DD-RSH-CAM predicts that ZnSe (zinc selenide) in P42/mnm ((100) in-plane biaxial strain of -1.5%) has a calculated bandgap of 3.01 eV. In experiments on unstrained ZnSe (F-43m), the band gap is 2.6 eV (0 K).
HSE06 gives CsLiZrF6 in P312 ((0001) in-plane biaxial strain of +3%) a strain along the (0001) plane normal of -2.427 %.
rMS-RPBEl gives Cu3AgNb4O12 in P1 (at 5 GPa) a conduction-band effective mass of 0.97 m0.
GGA-PBEsol predicts that RaMnTeO6 in P312 (under 2 GPa) has a lattice constant a of 5.106 Å, a c-axis length of 5.869 Å, a density of 6.322 g/cm^3, an average nearest-neighbor distance of 1.993 Å, a shortest Ra–neighbor distance in the first coordination shell of 2.705 Å and a first-shell Ra bond distance (max.) of 2.705 Å.
HSE06 predicts that RbKHfCl6 in I-4 has an E_f of -2.13 eV per atom.
r²SCAN predicts that Ba2YInAg2S2Se4 in C2/m (uniaxially strained by +1.5% along [100], zero transverse strain) has a directional harmonic mean hole mass ⟨1/m_h*⟩⁻¹ of 0.526 m0, a strain energy per atom of 1.264 meV/atom and a uniaxial stress σ (positive in tension) of 1.034 GPa.
rev-vdW-DF2 gives WReSeTe3 in P3m1 an atomic volume of 23.9 Å^3/atom.
HSE06+D3(BJ) gives C4H9NO4Se in Pc (under 1.5 GPa) (remark: doubtful) a conduction-band effective mass of 1.83 m0.
PET-OMAD-S (machine-learned potential) gives CaScSb2 in I4/mmm (remark: without LO-TO splitting) a maximum zone-center phonon frequency (no LO-TO splitting) of 265 cm-1.
r²SCAN gives CaLaAuGa in F-43m an atomic volume of 25.6 Å^3/atom.
rev-vdW-DF2 predicts that BaAs2H8 in C2/m has an atomic volume of 15.4 Å^3/atom.
GGA-PBEsol predicts that CaHgSn in P63/mmc has a near-Fermi-level density of states (DOS, window half-width ≈ 0.2 eV) of 0.350 states/eV per atom.
r²SCAN gives HfWN in P4/nmm (remark: doubtful) a Debye temperature from elastic wave velocities of 446.2 K.
r²SCAN gives Al2Ga3N3As2 in C2 ((001) in-plane biaxial strain of +3%) a strain energy per atom of 18.47 meV/atom and a mean biaxial stress (tension positive) of 6.545 GPa.
MS2 predicts that rosiaite (lead metaantimonate) has an atomic volume of 14.6 Å^3/atom. As measured, it has a volume of 14.54 Å³/atom (diffraction).
PET-OMAD-S (machine-learned potential) predicts that Rh6SnPb in Cm has a bulk modulus B of 229 GPa.
LDA predicts that Lu2IrCo in P4/mmm has an atomic volume of 16.9 Å^3/atom.
HSE06 gives Mg4Zn4S7Se in P3m1 (-1.5% biaxial strain in the (10-10) plane) a calculated minimum direct band gap of 3.137 eV, a strain energy per atom of 3.368 meV/atom and a mean biaxial stress (tension positive) of -1.666 GPa.
GGA-PBEsol gives RbPbBi in P63mc (remark: without LO-TO splitting) a maximum zone-center phonon frequency (no LO-TO splitting) of 120 cm-1.
r²SCAN+rVV10 gives Hg4SSe3 in Pmm2 an E_f of -0.23 eV per atom.
HSE06 gives Rb4WO5 in I4 a calculated bandgap of 4.26 eV.
GGA-PBEsol predicts that YSc2Al2N5 in R3m ((0001) in-plane biaxial strain of -3%) has an atomic volume of 10.1 Å^3/atom.
optB88-vdW predicts that PbSnS2 in Amm2 ((001) in-plane biaxial strain of -1%) has a directional harmonic mean hole mass ⟨1/m_h*⟩⁻¹ of 0.215 m0.
r²SCAN+D4 gives Li3N (lithium nitride) in P6/mmm a static k value of 9.8. In experiments on it, the static permittivity is 10.5 (in the basal plane, infrared reflectivity).
WC gives Ag2AlGaS4 in I-42m (remark: doubtful: it includes the strain energy of another functional's geometry) an E_f of -0.60 eV per atom.
PET-OMAD-S (machine-learned potential) gives La6HfNbBi10 in P-31m an atomic volume of 29.1 Å^3/atom.
WC predicts that BaMgAg2As2O8 in P-3 (remark: doubtful: it includes the strain energy of another functional's geometry) has an E_f of -1.54 eV per atom.
PBEsol+DMFT gives TaMo2 in Fd-3m a max. long-lived d moment (PM state) of 0.106 Bohr magnetons, a maximum instantaneous local moment of a d shell of 1.751 Bohr magnetons and a quasiparticle mass enhancement of 1.067.
rMS-RPBEl predicts that Na2ScSbTe4 in P2/m has a directional harmonic mean hole mass ⟨1/m_h*⟩⁻¹ of 0.290 m0.
MACE-MPA-0 (machine-learned potential) gives Sr2Au3Ag4 in Fmmm (+1.5% [001] uniaxial strain) a strain energy per atom of 1.104 meV/atom and a uniaxial stress σ (positive in tension) of 1.038 GPa.
PBE+U predicts that SrEu9Si6 in I4/m has a lattice constant a of 7.931 Å and a c-axis length of 15.49 Å.
r²SCAN gives TiRh5Ni2 in I4/mmm (on the lattice of MnRh5Ni2) a near-Fermi-level density of states (DOS, window half-width ≈ 0.2 eV) of 1.229 states/eV per atom.